We ran r2SCAN meta-GGA on WNi4 in I4/mmm and found that its E_form is 0.1 eV per atom.
We ran PET-OMat-S (machine-learned potential) on Nb2WZn in P4/mmm and found that its lowest q = 0 optical phonon frequency ν_opt (minus sign if imaginary) is 136.7 cm^-1.
When GeN4SiZn2 in I-4, tetragonal (-3% biaxial strain in the (001) plane, other dimensions held) is calculated with DD-RSH-CAM, the calculated Eg (direct) is 5.151 eV.
We ran r2SCAN meta-GGA on HfPd2Ni in I4/mmm (remark: doubtful: differences from other cells or methods may come from unequal k-meshes, smearings or other settings) and found that its lowest q = 0 optical phonon frequency ν_opt (minus sign if imaginary) is 128.2 cm^-1.
When tetragonal zircon bismuth vanadate (+2.25% biaxial strain in the (001) plane) is calculated with HISS, the average volume per atom is 15 Å^3/atom. As measured, unstrained BiVO4 (I41/amd) has a volume of 14.63 Å³/atom (diffraction).
We ran r2SCAN meta-GGA on AlAs3Ga2 in P3m1, trigonal (at 4 GPa) and found that its average volume per atom is 22 Å^3/atom.
We ran r2SCAN meta-GGA on AuBa2In3 in Cm, monoclinic and found that its average volume per atom is 31 Å^3/atom.
We ran r2SCAN meta-GGA on GaMoY in P4/nmm, tetragonal and found that its E_form is -0.4 eV per atom.
When BrCl3I2Pb3 in R3, rhombohedral is calculated with r2SCANh, the calculated band-gap energy is 3.5 eV.
When Hg4MgTe5 in R3m, rhombohedral is calculated with PET-MAD-S 1.6 (machine-learned potential), the bulk modulus is 38 GPa.
We ran r2SCAN+rVV10 on Ge9Si in Cm, monoclinic and found that its E_form is 0.0 eV per atom.
When I4KRb3 in Cmmm, orthorhombic is calculated with SOGGA11-X, the calculated band-gap energy is 6.1 eV.
When InSiTe4TlZn in I222, orthorhombic (+1.5% uniaxial strain along [100], other dimensions held) is calculated with r2SCAN meta-GGA, the calculated band-gap energy is 0.5 eV.
When Ga3In3N8Sc2 in P3m1, trigonal is calculated with r2SCAN meta-GGA, the E_form is -0.7 eV per atom.
We ran HSE06 hybrid DFT on Mn2PtW in P4/mmm, tetragonal (+1.6% uniaxial strain along [110]) and found that its magnetization M is 1.2 μB per atom.
We ran DFT (PBEsol) on Sn2Sr in P-3m1, trigonal and found that its bulk modulus is 38 GPa.
We ran DFT (PBEsol) on quaternary Heusler AlCoMnNi and found that its C12 is 157.2 GPa, its C44 is 148.0 GPa, its maximum atom-resolved spin moment is 3.107 μ_B, its Poisson's ratio (Voigt–Reuss–Hill average) is 0.290, its longitudinal wave speed cL in a polycrystal is 6.528 km/s and its shear sound speed (polycrystalline) is 3.549 km/s.
We ran HSE06 hybrid DFT on GaAlO2 in R-3m (+2.4% uniaxial strain along [1-100]) (remark: doubtful) and found that its calculated Eg (direct) is 0.954 eV.
When Zr4GaSi in I422 is calculated with r2SCAN meta-GGA, the lattice parameter a is 6.663 angstrom, the cell length c is 5.375 angstrom, the density is 6.441 g/cm3 and the mean nearest-neighbour distance is 2.799 angstrom.
We ran r2SCAN+SOC on Al4P5Sc in I-4, tetragonal and found that its average volume per atom is 22 Å^3/atom.
When AuMgSc2 in Fm-3m, cubic is calculated with DFT (PBEsol), the near-Fermi-level density of states (DOS, window half-width ≈ 0.2 eV) is 0.818 states/eV per atom, the average Fermi velocity is 3.198 10⁵ m/s, the arithmetic mean of the Voigt and Reuss shear moduli is 33.38 GPa, the Young's modulus (Voigt–Reuss–Hill average) is 88.26 GPa, the C11 is 105.3 GPa and the C12 is 71.30 GPa.
We ran DFT (PBEsol) on Cl3Cs in R-3m, rhombohedral and found that its C13 is 1.69 GPa, its C33 is 40.04 GPa, its C44 is 3.22 GPa, its Poisson's ratio (Voigt–Reuss–Hill average) is 0.294, its longitudinal wave speed cL in a polycrystal is 2.476 km/s and its shear sound speed (polycrystalline) is 1.337 km/s.
When AlIrRuTi in F-43m, cubic is calculated with DFT (PBEsol) (remark: without LO-TO splitting), the highest Γ-point phonon frequency is 331 cm^-1.
We ran SevenNet-l3i5+D3(BJ) (machine-learned potential) on cinnabar (mercury sulfide) in P3221, trigonal (+1.5% shear strain between [0001] and [1-100]) and found that its elastic strain energy is 0.337 meV per atom and its τ is 0.301 GPa.
We ran OFR2 on Si6TaV2 in C222, orthorhombic and found that its near-Fermi-level density of states (DOS, window half-width ≈ 0.2 eV) is 0.470 states/eV per atom.
We ran r2SCAN+SOC on Hf2TiZrN4 in P2/m and found that its average volume per atom is 11 Å^3/atom.
We ran r2SCAN meta-GGA on GeO4Sr3 in Amm2, orthorhombic and found that its lowest q = 0 optical phonon frequency ν_opt (minus sign if imaginary) is -299.1 cm^-1.
We ran optB88-vdW on Ge2HfO8Zr in I-4m2, tetragonal (+1.6% biaxial strain in the (100) plane, other dimensions held) and found that its calculated band-gap energy is 4.1 eV.
When Ag2BaF8Ti in P2/m, monoclinic (at 2 GPa) is calculated with r2SCAN meta-GGA, the average volume per atom is 15 Å^3/atom.
When MoTa6W3 in Amm2, orthorhombic is calculated with DFT (PBEsol) (remark: without LO-TO splitting), the highest Γ-point phonon frequency is 216 cm^-1.
We ran GAM on Ga2InN3 in Imm2, orthorhombic (-1% biaxial strain in the (100) plane) and found that its average volume per atom is 13 Å^3/atom.
We ran PBEsol+D3(BJ) on Li4MgZn3As4 in P-43m and found that its calculated band-gap energy is 0.8 eV.